formula; symmetry; system; method; remark; volume [A^3/atom]; lab value
Na5NpO6; C2/m, #12; -; DFT (r2SCAN); -; 12.8; volume 13.07 Å³/atom (298 K, diffraction)
Co2Cu3Pt2; C2/m, #12; -; EAM (force field); -; 12.1; -
xenon; P6_3/mmc, #194; -; SevenNet-l3i5+D3(BJ) (machine-learned potential); -; 62.4; -
AgGe2Nb; P4/nmm, #129; -; DFT (r2SCAN); -; 16.8; -
ZnHgSSe; P3m1; -; PET-OMat-S (machine-learned potential); -; 25.2; -
Al4Co2CuIr; R-3m, #166; -; PET-OMat-S (machine-learned potential); -; 12.6; -
Ag3Cu7; C2/m, #12; -; DFT-PBEsol; -; 13.0; -
Br3CdNa; R-3, #148; -; DFT-PBEsol; -; 28.7; -
Cd2HgS4Zn; Pm, #6; biaxially strained by +1.5% in the (001) plane; DFT (r2SCAN); -; 24.4; -
Bi3SbTe6; R-3m, #166; R-3m-type order, 0% pairs of dissimilar atoms; GFN1-xTB (tight binding); -; 30.3; -
Pb4S3Se2Sn; I4/mmm, #139; uniaxial strain ε = +1% along [110]; DFT-PBEsol; -; 26.6; -
strontium aluminum niobate; Fm-3m, #225; -; DFT (r2SCAN); -; 11.8; -
Ba5Mg; Cmmm, #65; -; hybrid DFT (HSE06); -; 57.5; -
NiS6Ti3; R-3, #148; uniaxial strain ε = +3% along [1-100]; GFN1-xTB (tight binding); doubtful: it relaxed to a cell whose proportions differ from the given one's by over 8%; 17.3; unstrained NiS6Ti3 (R-3): volume 16.95 Å³/atom (diffraction)
Co2Nb3Rh; Cm, #8; -; DFT (r2SCAN); -; 14.5; -
Ni9AuBi2; P4/mmm; -; DFT (r2SCAN); -; 13.2; -